Relaxed structures from a DFT study of Ag on Zr's site in HfZrO4 (Cmmm)

They can include metastable forms and reference structures, such as a clean host or a free molecule. Learned potentials proposed many of the starting structures, and made any amorphous part.

A periodic cell (AgHf24O96Zr23, charge +1), relaxed in r2SCAN with forces of up to 0.13 eV/Å left:
144
Lattice="-13.71 0 0 -6.855 -6.8707 9.7154 -6.855 6.8707 9.7154" pbc="T T T"
Hf -6.836 0 0.02
Hf -0.018 0 0.019
O -11.6 -0.001 0.06
O -8.963 -0.003 0.059
Ag -10.282 0 1.62
Zr -3.427 0 1.619
O -15.789 0 3.24
Hf -13.728 0 3.219
O -11.601 0.004 3.18
O -8.964 0.001 3.179
Hf -6.836 0 3.219
O -4.776 0.001 3.24
O -13.678 -1.318 4.841
O -6.886 -1.317 4.841
O -13.678 1.318 4.841
O -6.887 1.318 4.841
O -10.283 -2.104 4.866
O -3.428 -2.11 4.855
Zr -17.137 0 4.867
Zr -10.282 0 4.859
O -10.282 2.104 4.867
O -3.427 2.11 4.855
Hf -17.137 -3.435 6.465
O -15.056 -3.428 6.473
O -12.363 -3.443 6.481
Hf -10.282 -3.436 6.489
O -8.201 -3.442 6.481
O -5.508 -3.428 6.473
O -15.789 0 6.478
Hf -13.704 0 6.47
O -11.622 0 6.458
O -8.943 0 6.458
Hf -6.859 0 6.47
O -4.775 0 6.478
Hf -17.137 3.435 6.465
O -15.056 3.428 6.473
O -12.364 3.443 6.481
Hf -10.282 3.436 6.489
O -8.201 3.443 6.481
O -5.509 3.428 6.473
O -13.741 -5.553 8.113
O -6.823 -5.553 8.113
O -17.137 -4.767 8.088
O -10.282 -4.76 8.099
Zr -13.713 -3.431 8.098
Zr -6.851 -3.431 8.098
O -17.138 -2.121 8.103
O -10.283 -2.112 8.098
O -13.707 -1.319 8.09
O -6.857 -1.319 8.09
Zr -17.137 0 8.102
Zr -10.282 0 8.094
O -13.708 1.319 8.09
O -6.857 1.32 8.091
O -17.137 2.122 8.103
O -10.282 2.112 8.098
Zr -13.714 3.431 8.098
Zr -6.851 3.431 8.098
O -17.138 4.767 8.087
O -10.282 4.761 8.099
O -13.742 5.553 8.113
O -6.822 5.553 8.113
O -11.631 -6.87 9.714
Hf -17.137 -3.451 9.69
O -19.214 -3.435 9.715
O -15.06 -3.434 9.714
O -12.366 -3.435 9.715
Hf -10.282 -3.435 9.72
O -8.199 -3.434 9.715
O -18.48 0 9.721
O -15.794 0 9.721
Hf -13.707 0 9.714
O -11.626 0 9.711
O -8.939 0 9.711
Hf -6.857 0 9.714
O -19.214 3.435 9.715
O -15.06 3.435 9.714
O -12.366 3.435 9.715
Hf -10.282 3.435 9.72
O -8.199 3.435 9.715
Hf -17.137 3.453 9.69
O -8.933 6.87 9.714
O -20.582 -5.547 11.334
O -13.695 -5.547 11.335
O -17.137 -4.824 11.335
O -10.282 -4.762 11.335
Zr -20.56 -3.429 11.335
Zr -13.715 -3.429 11.335
O -17.137 -2.16 11.335
O -10.282 -2.112 11.335
O -20.566 -1.321 11.335
O -13.709 -1.321 11.335
Zr -17.137 0 11.335
Zr -10.282 0 11.335
O -20.566 1.321 11.335
O -13.709 1.321 11.335
O -10.282 2.112 11.334
O -17.137 2.16 11.334
Zr -20.56 3.429 11.335
Zr -13.715 3.429 11.335
O -17.138 4.825 11.336
O -10.282 4.762 11.335
O -20.58 5.548 11.335
O -13.693 5.547 11.335
Hf -10.282 -3.435 12.95
O -18.48 0 12.949
O -15.794 0 12.949
Hf -10.282 3.435 12.949
Hf -17.137 -3.452 12.98
O -21.909 -3.434 12.954
O -19.214 -3.435 12.955
O -15.06 -3.434 12.955
O -12.366 -3.435 12.954
O -22.648 0 12.959
Hf -20.567 0 12.956
Hf -13.707 0 12.956
O -11.626 0 12.958
O -21.909 3.435 12.954
O -19.214 3.434 12.955
O -15.06 3.435 12.955
O -12.366 3.434 12.954
Hf -17.137 3.451 12.98
Zr -20.561 -3.431 14.572
Zr -13.713 -3.431 14.572
O -17.137 -2.121 14.566
O -10.282 -2.112 14.571
O -20.566 -1.319 14.579
O -13.708 -1.319 14.579
Zr -23.992 0 14.575
Zr -17.137 0 14.568
O -20.567 1.32 14.579
O -13.708 1.32 14.58
O -17.137 2.121 14.566
O -10.282 2.112 14.571
Zr -20.561 3.432 14.572
Zr -13.713 3.432 14.572
O -22.653 0 16.212
Hf -20.57 0 16.2
O -18.485 0 16.192
O -15.789 0 16.192
Hf -13.705 0 16.2
O -11.622 0 16.212
Zr -23.993 0.001 17.811
Zr -17.137 0 17.803

A periodic cell (AgHf24O96Zr23, charge -2, atomic moments summing to 1 μB), relaxed in r2SCAN:
144
Lattice="-13.71 0 0 -6.855 -6.8707 9.7154 -6.855 6.8707 9.7154" pbc="T T T"
Hf -6.863 0 0.001
Ag -10.283 0 1.619
Zr -3.427 0 1.619
O -15.806 0 3.242
Hf -13.702 0 3.237
Hf -6.856 0 3.243
O -4.752 0 3.244
O -11.735 0.001 3.416
O -8.809 0 3.449
Zr -10.278 0 4.795
Zr -13.716 -3.431 4.858
Zr -6.847 -3.43 4.858
O -10.285 -2.125 4.867
O -3.426 -2.117 4.858
O -13.769 -1.334 4.875
O -6.782 -1.336 4.88
Zr -3.424 0 4.854
O -13.77 1.334 4.875
O -6.783 1.336 4.88
O -17.136 2.117 4.858
O -10.284 2.125 4.867
Zr -13.716 3.431 4.858
Zr -6.847 3.43 4.858
O -5.508 -3.451 6.485
Hf -17.137 -3.432 6.489
O -15.056 -3.448 6.483
O -12.364 -3.422 6.471
Hf -10.283 -3.439 6.464
O -8.201 -3.419 6.469
O -15.794 0 6.491
Hf -13.704 0 6.474
O -11.64 0 6.499
O -8.921 0 6.501
Hf -6.856 0 6.476
O -4.765 0 6.492
Hf -17.137 3.432 6.489
O -15.056 3.449 6.484
O -12.364 3.422 6.47
Hf -10.283 3.439 6.464
O -8.201 3.419 6.469
O -5.508 3.451 6.485
O -13.651 -5.537 8.079
O -6.928 -5.535 8.073
O -10.284 -4.754 8.096
O -17.135 -4.746 8.087
Zr -13.704 -3.441 8.096
Zr -6.863 -3.441 8.095
O -17.137 -2.112 8.1
O -10.283 -2.118 8.098
O -13.714 -1.324 8.102
O -6.849 -1.324 8.103
Zr -17.136 0 8.099
Zr -10.282 0 8.067
O -13.714 1.324 8.102
O -6.85 1.324 8.103
O -17.137 2.112 8.1
O -10.283 2.118 8.098
Zr -13.704 3.441 8.096
Zr -6.863 3.441 8.095
O -17.136 4.746 8.087
O -10.284 4.754 8.096
O -13.65 5.537 8.079
O -6.927 5.535 8.073
Hf -17.138 -3.471 9.726
O -19.225 -3.441 9.709
O -15.05 -3.439 9.71
O -12.362 -3.429 9.722
Hf -10.283 -3.436 9.715
O -8.204 -3.427 9.722
O -18.487 0 9.722
O -15.787 0 9.723
Hf -13.706 0 9.715
O -11.627 0 9.717
O -8.937 0 9.717
Hf -6.858 0 9.716
O -19.225 3.44 9.709
O -15.05 3.44 9.71
O -12.362 3.428 9.722
Hf -10.283 3.437 9.715
O -8.204 3.428 9.722
Hf -17.138 3.471 9.726
O -20.585 -5.545 11.332
O -13.69 -5.545 11.336
O -10.282 -4.754 11.334
O -17.137 -4.732 11.334
Zr -20.556 -3.442 11.334
Zr -13.719 -3.442 11.335
O -17.138 -2.116 11.335
O -10.283 -2.111 11.335
O -20.565 -1.324 11.335
O -13.709 -1.324 11.334
Zr -17.137 0 11.335
Zr -10.282 0 11.335
O -20.566 1.324 11.335
O -13.71 1.324 11.334
O -17.137 2.116 11.334
O -10.282 2.111 11.334
Zr -20.556 3.442 11.334
Zr -13.719 3.442 11.335
O -17.138 4.732 11.335
O -10.283 4.754 11.335
O -20.585 5.545 11.333
O -13.689 5.545 11.336
Hf -17.137 -3.472 12.943
O -21.913 -3.428 12.948
O -12.361 -3.428 12.947
O -18.488 0 12.946
O -15.788 0 12.947
O -21.913 3.428 12.947
O -12.361 3.427 12.947
Hf -17.137 3.471 12.943
O -19.225 -3.44 12.959
O -15.05 -3.44 12.96
Hf -10.282 -3.436 12.955
O -22.648 0 12.953
Hf -20.568 0 12.954
Hf -13.707 0 12.953
O -11.628 0 12.952
O -19.225 3.439 12.959
O -15.05 3.441 12.96
Hf -10.282 3.436 12.954
O -17.138 -2.112 14.569
O -10.283 -2.118 14.571
O -20.561 -1.324 14.567
O -13.716 -1.324 14.566
Zr -23.993 0 14.603
Zr -17.139 0 14.57
O -20.561 1.324 14.567
O -13.716 1.324 14.566
O -17.138 2.112 14.569
O -10.282 2.118 14.571
O -22.634 0 16.17
Hf -20.57 0 16.195
O -18.48 0 16.178
O -15.8 0 16.177
Hf -13.709 0 16.193
O -11.644 0 16.168
Zr -17.14 0 17.815
Zr -23.996 0 17.873
O -25.465 0.001 19.22
O -22.54 -0.001 19.254
O -18.469 0 19.426
O -15.813 0 19.425
Hf -13.709 0 19.425

A periodic cell (AgHf24O96Zr23, atomic moments summing to 0.9 μB), relaxed in r2SCAN:
144
Lattice="-13.71 0 0 -6.855 -6.8707 9.7154 -6.855 6.8707 9.7154" pbc="T T T"
O -11.62 -0.002 0.042
O -8.947 -0.002 0.045
Hf -6.845 0 0.017
O -4.776 0 0.001
O -2.08 0 0.001
Hf -0.01 0 0.015
Ag -10.282 0 1.619
Zr -3.427 0 1.62
O -15.789 0 3.238
Hf -13.72 0 3.222
O -11.618 0.002 3.192
O -8.945 0.002 3.196
Hf -6.845 0 3.223
O -4.775 0 3.238
O -13.683 -1.321 4.843
O -6.879 -1.321 4.844
Zr -10.282 0 4.825
O -13.683 1.321 4.843
O -6.88 1.321 4.844
O -10.283 -2.112 4.857
O -3.427 -2.111 4.855
Zr -17.137 0 4.862
O -10.283 2.112 4.858
O -3.427 2.111 4.855
Hf -17.138 -3.435 6.477
O -15.056 -3.43 6.477
O -12.364 -3.441 6.477
Hf -10.282 -3.436 6.477
O -8.201 -3.439 6.477
O -5.509 -3.431 6.477
O -15.784 0 6.469
Hf -13.7 0 6.468
O -11.622 0 6.455
O -8.942 0 6.454
Hf -6.864 0 6.468
O -4.779 0 6.469
Hf -17.137 3.435 6.477
O -15.056 3.43 6.477
O -12.364 3.441 6.478
Hf -10.282 3.436 6.477
O -8.201 3.44 6.477
O -5.509 3.431 6.477
O -6.831 -5.55 8.11
O -13.736 -5.55 8.111
O -17.137 -4.759 8.097
O -10.283 -4.76 8.099
Zr -13.71 -3.43 8.097
Zr -6.855 -3.431 8.097
O -17.138 -2.107 8.084
O -10.283 -2.111 8.095
O -13.703 -1.319 8.088
O -6.862 -1.319 8.088
Zr -17.137 0 8.093
Zr -10.282 0 8.083
O -13.703 1.319 8.088
O -6.862 1.319 8.088
O -17.137 2.107 8.084
O -10.282 2.111 8.095
Zr -13.71 3.43 8.097
Zr -6.855 3.43 8.097
O -17.137 4.759 8.096
O -10.283 4.76 8.099
O -13.737 5.55 8.111
O -6.83 5.55 8.11
O -19.225 -3.417 9.71
Hf -17.137 -3.438 9.716
O -15.05 -3.416 9.71
O -12.364 -3.433 9.716
Hf -10.283 -3.433 9.716
O -8.201 -3.432 9.716
O -18.485 0 9.712
O -15.79 0 9.712
Hf -13.707 0 9.712
O -11.626 0 9.709
O -8.939 0 9.709
Hf -6.858 0 9.712
O -19.225 3.416 9.71
Hf -17.137 3.439 9.716
O -15.05 3.416 9.71
O -12.364 3.433 9.716
Hf -10.283 3.434 9.716
O -8.201 3.433 9.715
O -20.582 -5.545 11.334
O -13.693 -5.545 11.335
O -10.282 -4.76 11.335
O -17.137 -4.697 11.334
Zr -20.559 -3.429 11.335
Zr -13.716 -3.429 11.335
O -17.137 -2.105 11.335
O -10.283 -2.111 11.335
O -20.569 -1.319 11.334
O -13.706 -1.319 11.335
Zr -17.137 0 11.335
Zr -10.282 0 11.335
O -20.569 1.319 11.335
O -13.706 1.319 11.335
O -17.137 2.105 11.335
O -10.282 2.111 11.335
Zr -20.559 3.429 11.335
Zr -13.716 3.429 11.335
O -17.137 4.697 11.335
O -10.283 4.76 11.335
O -20.581 5.545 11.335
O -13.693 5.545 11.335
O -21.911 -3.432 12.954
O -19.225 -3.416 12.96
Hf -17.137 -3.439 12.953
O -15.05 -3.417 12.96
O -12.364 -3.433 12.954
Hf -10.282 -3.433 12.954
O -22.649 0 12.96
Hf -20.568 0 12.957
O -18.485 0 12.957
O -15.79 0 12.957
Hf -13.707 0 12.957
O -11.626 0 12.96
O -21.911 3.433 12.954
O -19.225 3.416 12.96
Hf -17.137 3.439 12.953
O -15.05 3.417 12.96
O -12.364 3.432 12.954
Hf -10.282 3.433 12.954
Zr -20.565 -3.43 14.573
Zr -13.71 -3.43 14.573
O -17.137 -2.107 14.585
O -10.283 -2.111 14.574
O -20.572 -1.319 14.581
O -13.703 -1.319 14.581
Zr -23.993 0 14.586
Zr -17.138 0 14.576
O -20.572 1.319 14.581
O -13.703 1.319 14.581
O -17.137 2.107 14.585
O -10.282 2.111 14.574
Zr -20.565 3.43 14.573
Zr -13.709 3.431 14.573
O -22.653 0 16.215
Hf -20.575 0 16.201
O -18.49 0 16.2
O -15.786 0 16.2
Hf -13.701 0 16.201
O -11.623 0 16.215
Zr -23.993 0 17.844
Zr -17.138 0 17.808

A periodic cell (AgHf24O96Zr23, charge -3), relaxed in r2SCAN:
144
Lattice="-13.71 0 0 -6.855 -6.8707 9.7154 -6.855 6.8707 9.7154" pbc="T T T"
Hf -6.864 0 -0.001
Hf -0.018 0 -0.001
Ag -10.391 -0.002 1.618
Zr -3.448 0 1.62
O -15.829 0 3.243
Hf -13.727 0 3.243
Hf -6.865 0 3.241
O -4.756 0 3.25
O -11.8 0.007 3.522
O -8.794 -0.002 3.478
Zr -10.277 0 4.777
Zr -13.729 -3.427 4.86
Zr -6.85 -3.429 4.86
O -10.287 -2.134 4.864
O -3.434 -2.117 4.858
O -13.816 -1.341 4.886
O -6.776 -1.34 4.885
Zr -3.432 0 4.863
O -13.82 1.34 4.888
O -6.777 1.339 4.885
O -10.283 2.133 4.865
O -3.433 2.116 4.859
Zr -13.729 3.427 4.86
Zr -6.85 3.428 4.86
O -15.062 -3.459 6.488
O -5.516 -3.462 6.49
Hf -17.143 -3.434 6.499
O -12.371 -3.41 6.466
Hf -10.288 -3.436 6.456
O -8.207 -3.409 6.465
O -15.802 -0.002 6.493
Hf -13.706 0 6.475
O -11.653 0 6.518
O -8.927 -0.001 6.516
Hf -6.866 0 6.474
O -4.778 0 6.491
Hf -17.143 3.434 6.499
O -12.37 3.409 6.466
Hf -10.288 3.437 6.456
O -8.207 3.411 6.466
O -15.062 3.46 6.489
O -5.516 3.461 6.49
O -13.631 -5.532 8.069
O -6.965 -5.53 8.068
O -10.287 -4.754 8.096
O -17.138 -4.738 8.09
Zr -13.705 -3.443 8.095
Zr -6.874 -3.445 8.095
O -17.146 -2.101 8.081
O -10.288 -2.117 8.101
O -13.723 -1.326 8.103
O -6.857 -1.326 8.103
Zr -17.142 -0.001 8.095
Zr -10.29 0 8.068
O -13.723 1.325 8.103
O -6.858 1.325 8.103
O -17.145 2.1 8.08
O -10.288 2.117 8.101
Zr -13.705 3.443 8.095
Zr -6.874 3.444 8.095
O -17.139 4.737 8.091
O -10.288 4.754 8.097
O -13.631 5.531 8.07
O -6.963 5.53 8.068
Hf -17.142 -3.46 9.742
O -19.236 -3.433 9.702
O -15.049 -3.428 9.704
O -12.367 -3.427 9.724
Hf -10.288 -3.435 9.71
O -8.21 -3.426 9.728
O -18.498 0 9.716
O -15.792 -0.001 9.717
Hf -13.717 0 9.714
O -11.639 0 9.723
O -8.941 -0.001 9.724
Hf -6.863 0 9.713
O -19.236 3.43 9.702
O -15.049 3.427 9.704
O -12.367 3.426 9.725
Hf -10.288 3.435 9.711
O -8.21 3.427 9.728
Hf -17.142 3.458 9.742
O -8.974 6.87 9.713
O -20.592 -5.544 11.335
O -13.688 -5.543 11.335
O -10.292 -4.753 11.335
O -17.14 -4.626 11.335
Zr -20.552 -3.443 11.335
Zr -13.73 -3.444 11.335
O -17.145 -2.075 11.336
O -10.29 -2.113 11.335
O -20.567 -1.325 11.335
O -13.718 -1.325 11.335
Zr -17.147 -0.001 11.335
Zr -10.29 0 11.335
O -20.567 1.325 11.335
O -13.719 1.324 11.335
O -17.145 2.072 11.335
O -10.289 2.112 11.335
Zr -20.552 3.443 11.335
Zr -13.73 3.444 11.335
O -17.141 4.623 11.335
O -10.292 4.752 11.335
O -20.589 5.544 11.336
O -13.687 5.543 11.335
Hf -17.142 -3.461 12.928
O -21.92 -3.426 12.943
O -12.367 -3.426 12.946
O -22.65 0 12.946
O -11.638 0 12.948
O -21.92 3.427 12.943
O -12.367 3.425 12.946
Hf -17.142 3.458 12.928
O -19.236 -3.433 12.969
O -15.049 -3.428 12.966
Hf -10.288 -3.435 12.96
Hf -20.573 0 12.957
O -18.498 0 12.954
O -15.791 -0.001 12.953
Hf -13.716 0 12.958
O -19.236 3.43 12.968
O -15.049 3.428 12.966
Hf -10.288 3.434 12.96
O -17.145 -2.101 14.59
O -10.288 -2.117 14.57
O -20.567 -1.326 14.567
O -13.722 -1.326 14.568
Zr -23.999 0 14.602
Zr -17.141 -0.001 14.576
O -20.567 1.325 14.568
O -13.723 1.325 14.568
O -17.144 2.1 14.59
O -10.288 2.117 14.57
O -22.636 0 16.155
Hf -20.575 0 16.196
O -18.487 0 16.179
O -15.802 -0.001 16.177
Hf -13.705 0 16.198
O -11.652 0 16.151
Zr -17.14 0 17.807
Zr -23.984 -0.001 17.893
O -25.512 0.002 19.143
O -22.503 0.001 19.194
O -18.466 0 19.42

A periodic cell (AgHf12O48Zr11, charge +1), relaxed in HSE06 with forces of up to 0.11 eV/Å left:
72
Lattice="6.855 -6.8707 0 -6.855 -6.8707 0 0 0 -9.7154" pbc="T T T"
Hf 0.008 -6.877 -9.695
O 2.084 -6.877 -9.711
O 4.751 -6.878 -9.71
Hf 6.828 -6.878 -9.698
O -4.729 -6.877 -9.635
O -2.145 -6.878 -9.636
O -0.027 -12.418 -8.097
Zr -0.01 -10.313 -8.096
O 3.417 -9.025 -8.096
O -3.438 -8.884 -8.096
O 0.008 -8.209 -8.096
Ag -3.437 -6.877 -8.096
Zr 3.418 -6.878 -8.096
O 0.007 -5.546 -8.096
O -3.437 -4.871 -8.096
O 3.418 -4.73 -8.096
Zr -0.01 -3.442 -8.096
O -0.026 -1.337 -8.096
O -4.729 -6.876 -6.557
O -2.145 -6.878 -6.557
O -1.346 -10.311 -6.476
O 1.327 -10.316 -6.476
Hf 0.008 -6.877 -6.496
O 2.084 -6.877 -6.481
O 4.751 -6.877 -6.482
Hf 6.829 -6.877 -6.496
Hf -3.437 -3.46 -6.46
O -1.346 -3.444 -6.477
O 1.327 -3.44 -6.476
Hf 3.418 -3.425 -6.461
O 0.026 -12.428 -4.869
Zr -0.01 -10.313 -4.861
O 3.418 -8.991 -4.87
O -0.046 -8.197 -4.869
Zr -3.436 -6.878 -4.86
Zr 3.419 -6.877 -4.855
O -0.045 -5.557 -4.869
O 3.418 -4.764 -4.87
Zr -0.009 -3.441 -4.861
O 0.026 -1.327 -4.869
O -3.437 -8.971 -4.85
O -3.437 -4.784 -4.85
O -1.344 -10.333 -3.238
O 1.325 -10.292 -3.239
Hf 3.418 -10.313 -3.238
O -4.753 -6.877 -3.239
O -2.12 -6.877 -3.238
Hf -0.019 -6.878 -3.239
O 2.082 -6.878 -3.238
O 4.754 -6.878 -3.238
O 1.324 -3.463 -3.239
O -1.343 -3.422 -3.238
Hf 3.418 -3.441 -3.238
Hf -0.001 -0.007 -3.238
O 0.026 -12.427 -1.608
Zr -0.01 -10.312 -1.616
O -3.437 -8.971 -1.627
O 3.417 -8.991 -1.607
O -0.045 -8.197 -1.607
Zr -3.438 -6.877 -1.618
Zr 3.417 -6.877 -1.622
O -0.045 -5.558 -1.608
O -3.437 -4.784 -1.627
O 3.417 -4.764 -1.607
Zr -0.009 -3.442 -1.615
O 0.027 -1.327 -1.608
Hf -3.437 -10.294 -0.016
O -1.347 -10.311 -0.001
O 1.327 -10.315 0
Hf -3.437 -3.459 -0.017
O -1.347 -3.443 -0.001
O 1.327 -3.44 0

A periodic cell (AgHf12O48Zr11, net moment 1 μB), relaxed in HSE06:
72
Lattice="6.855 -6.8707 0 -6.855 -6.8707 0 0 0 -9.7154" pbc="T T T"
O -4.738 -6.872 -9.673
O -2.115 -6.872 -9.669
Hf 0.01 -6.872 -9.706
Hf 6.849 -6.872 -9.707
O -0.005 -12.413 -8.1
Zr 0.002 -10.307 -8.099
O -3.426 -9.028 -8.1
O 3.429 -8.97 -8.1
O 0.009 -8.202 -8.1
Ag -3.426 -6.872 -8.099
Zr 3.429 -6.872 -8.099
O 0.008 -5.542 -8.099
O 3.429 -4.774 -8.1
O -3.426 -4.716 -8.1
Zr 0.002 -3.436 -8.099
O -0.005 -1.332 -8.1
Hf -3.426 -10.303 -6.483
O -1.329 -10.321 -6.476
O 1.332 -10.292 -6.477
O -4.737 -6.872 -6.53
O -2.113 -6.872 -6.527
Hf 0.009 -6.872 -6.492
O 2.091 -6.872 -6.479
O 4.767 -6.872 -6.479
Hf 6.848 -6.872 -6.493
O 1.332 -3.452 -6.477
Hf -3.425 -3.441 -6.483
O -1.329 -3.423 -6.477
O 0.034 -12.419 -4.869
Zr 0.002 -10.308 -4.863
O -3.427 -8.975 -4.862
O 3.429 -8.972 -4.854
O -0.029 -8.196 -4.868
Zr -3.426 -6.872 -4.879
Zr 3.429 -6.872 -4.856
O -0.029 -5.548 -4.868
O -3.427 -4.77 -4.862
O 3.429 -4.772 -4.854
Zr 0.003 -3.436 -4.863
O 0.034 -1.325 -4.869
O -1.332 -10.318 -3.243
O 1.335 -10.297 -3.242
Hf 3.429 -10.303 -3.242
Hf -6.84 -6.872 -3.243
O -4.748 -6.872 -3.241
O -2.103 -6.872 -3.243
Hf -0.012 -6.872 -3.242
O 2.086 -6.872 -3.242
O 4.772 -6.872 -3.242
O -1.331 -3.426 -3.242
O 1.335 -3.447 -3.242
Hf 3.429 -3.441 -3.242
O 0.033 -12.419 -1.616
Zr 0.001 -10.307 -1.621
O -3.424 -8.975 -1.621
O 3.429 -8.973 -1.63
O -0.031 -8.196 -1.615
Zr -3.426 -6.872 -1.605
Zr 3.429 -6.872 -1.629
O -0.031 -5.548 -1.615
O -3.425 -4.769 -1.621
O 3.429 -4.771 -1.63
Zr 0.001 -3.437 -1.621
O 0.032 -1.325 -1.616
Hf -3.426 -10.303 -0.001
O -1.329 -10.323 -0.007
O 1.331 -10.293 -0.007
O 2.091 -6.872 -0.005
O 4.767 -6.872 -0.005
O 1.332 -3.451 -0.007
Hf -3.426 -3.441 -0.001
O -1.329 -3.422 -0.007

A periodic cell (AgHf12O48Zr11, charge -1, net moment 2 μB), relaxed in HSE06:
72
Lattice="6.855 -6.8707 0 -6.855 -6.8707 0 0 0 -9.7154" pbc="T T T"
Hf -3.428 -10.284 -9.713
Hf -6.851 -6.871 -9.713
Hf -3.428 -3.46 -9.713
O -0.013 -12.41 -8.1
Zr 0.002 -10.307 -8.1
O -3.426 -9.007 -8.1
O 3.429 -8.982 -8.1
O 0.016 -8.204 -8.099
Ag -3.425 -6.872 -8.1
Zr 3.429 -6.872 -8.1
O 0.016 -5.54 -8.099
O 3.429 -4.762 -8.1
O -3.425 -4.737 -8.1
Zr 0.001 -3.436 -8.1
O -0.012 -1.333 -8.1
Hf -3.424 -10.284 -6.487
O -1.327 -10.307 -6.477
O 1.332 -10.306 -6.479
Hf -6.85 -6.872 -6.483
Hf -0.001 -6.872 -6.487
O 2.103 -6.872 -6.482
O 4.756 -6.872 -6.48
Hf -3.424 -3.461 -6.487
O -1.327 -3.436 -6.477
O 1.332 -3.439 -6.479
O -4.808 -6.872 -6.406
O -2.042 -6.873 -6.404
O -0.016 -12.409 -4.857
Zr 0.005 -10.307 -4.861
O -3.429 -8.986 -4.853
O 3.427 -8.977 -4.861
O 0.022 -8.205 -4.857
Zr -3.428 -6.872 -4.887
Zr 3.426 -6.872 -4.861
O 0.022 -5.539 -4.857
O -3.428 -4.758 -4.854
O 3.428 -4.768 -4.861
Zr 0.004 -3.437 -4.862
O -0.015 -1.335 -4.857
O -1.331 -10.301 -3.244
O 1.335 -10.314 -3.24
Hf 3.429 -10.3 -3.242
Hf -6.84 -6.872 -3.24
O -4.768 -6.872 -3.241
O -2.084 -6.872 -3.243
Hf -0.011 -6.872 -3.243
O 2.095 -6.872 -3.24
O 4.763 -6.872 -3.244
O -1.331 -3.442 -3.244
O 1.334 -3.431 -3.24
Hf 3.429 -3.445 -3.242
O -0.019 -12.409 -1.627
Zr -0.001 -10.307 -1.622
O -3.424 -8.986 -1.631
O 3.43 -8.977 -1.624
O 0.019 -8.205 -1.627
Zr -3.424 -6.872 -1.597
Zr 3.431 -6.872 -1.623
O 0.019 -5.538 -1.627
O -3.423 -4.758 -1.631
O 3.431 -4.768 -1.623
Zr -0.001 -3.436 -1.622
O -0.019 -1.335 -1.627
O -4.81 -6.872 -0.08
O -2.043 -6.873 -0.079
O -1.329 -10.309 -0.005
O 1.331 -10.308 -0.007
Hf -0.002 -6.872 0
O 2.102 -6.872 -0.004
O 4.756 -6.873 -0.002
O -1.329 -3.434 -0.005
O 1.33 -3.437 -0.007

A periodic cell (AgHf12O48Zr11, charge -2, net moment 1 μB), relaxed in HSE06 with forces of up to 0.23 eV/Å left:
72
Lattice="6.855 -6.8707 0 -6.855 -6.8707 0 0 0 -9.7154" pbc="T T T"
Hf -3.426 -10.268 -9.707
Hf -3.426 -3.476 -9.707
O -0.019 -12.409 -8.101
Zr 0.001 -10.307 -8.099
O -3.427 -9 -8.1
O 3.429 -8.985 -8.1
O 0.022 -8.205 -8.098
Ag -3.427 -6.872 -8.1
Zr 3.429 -6.872 -8.099
O 0.022 -5.539 -8.098
O 3.429 -4.76 -8.1
O -3.426 -4.745 -8.1
Zr 0.002 -3.436 -8.099
O -0.018 -1.335 -8.101
Hf -3.426 -10.269 -6.492
O -1.327 -10.295 -6.479
O 1.331 -10.32 -6.479
Hf -6.834 -6.872 -6.474
Hf -0.012 -6.872 -6.469
O 2.111 -6.872 -6.482
O 4.752 -6.872 -6.483
Hf -3.426 -3.476 -6.492
O -1.327 -3.449 -6.479
O 1.331 -3.425 -6.48
O -4.865 -6.871 -6.292
O -1.973 -6.872 -6.27
Zr 0.002 -10.307 -4.857
O -3.427 -8.998 -4.851
O 3.43 -8.98 -4.866
Zr -3.423 -6.873 -4.893
Zr 3.431 -6.872 -4.864
O 3.43 -4.765 -4.866
O -3.426 -4.747 -4.851
Zr 0.003 -3.436 -4.857
O -0.07 -12.398 -4.846
O 0.08 -8.219 -4.842
O 0.079 -5.525 -4.842
O -0.069 -1.346 -4.846
O -1.334 -10.278 -3.243
O 1.337 -10.336 -3.241
Hf 3.429 -10.299 -3.242
Hf -6.835 -6.872 -3.243
O -4.784 -6.872 -3.244
O -2.068 -6.872 -3.24
Hf -0.016 -6.872 -3.241
O 2.106 -6.872 -3.242
O 4.752 -6.872 -3.242
O -1.334 -3.465 -3.243
O 1.337 -3.408 -3.241
Hf 3.429 -3.446 -3.242
O -0.076 -12.396 -1.642
Zr 0.001 -10.308 -1.627
O -3.425 -8.998 -1.633
O 3.428 -8.98 -1.618
O 0.073 -8.217 -1.638
Zr -3.428 -6.872 -1.591
Zr 3.428 -6.872 -1.621
O 0.072 -5.527 -1.638
O 3.428 -4.764 -1.618
O -3.425 -4.746 -1.633
Zr 0.001 -3.436 -1.627
O -0.076 -1.347 -1.642
O -4.879 -6.872 -0.214
O -1.987 -6.873 -0.192
O -1.328 -10.294 -0.004
O 1.33 -10.32 -0.005
Hf -6.84 -6.872 -0.014
Hf -0.017 -6.872 -0.009
O 2.107 -6.872 -0.001
O 4.747 -6.872 -0.002
O -1.328 -3.449 -0.004
O 1.33 -3.425 -0.005
